* BiPO4 [I41/a]: PET-OMAD-S (machine-learned potential) atomic volume 11.7 Å^3/atom [observed: BiPO4 (P21/m): volume = 13.44 Å³/atom (diffraction)]
* Heusler AlCo<sub>2</sub>Nb: LAK atomic volume 13.7 Å^3/atom
* Ag-Ni-Ga compound AgNi<sub>2</sub>Ga [P4/mmm, no. 123]: MACE-MPA-0 (machine-learned potential) atomic volume 13.3 Å^3/atom
* Rb2SnMg2Te4 [C2/m]: PET-OMAD-S (machine-learned potential) atomic volume 35.0 Å^3/atom
* BaLiNaO<sub>4</sub>Sn [I-4, no. 82]: MACE-MPA-0+D3(BJ) (machine-learned potential) atomic volume 15.0 Å^3/atom
* ordered GaAs<sub>0.2</sub>Sb<sub>0.8</sub> [R3m, no. 160]: DFT-PBEsol atomic volume 27.4 Å^3/atom
* Fe-Ga-Al compound Fe<sub>3</sub>GaAl<sub>2</sub> [P4/mmm, no. 123], biaxial ε<sub>∥</sub> = -2.4%, (001) plane: DFT-HSE06 atomic volume 12.5 Å^3/atom
* rubidium silver magnesium antimonide (RbAg<sub>3</sub>Mg<sub>4</sub>Sb<sub>4</sub>) [I4mm, no. 107]: DFT-r2SCAN atomic volume 30.9 Å^3/atom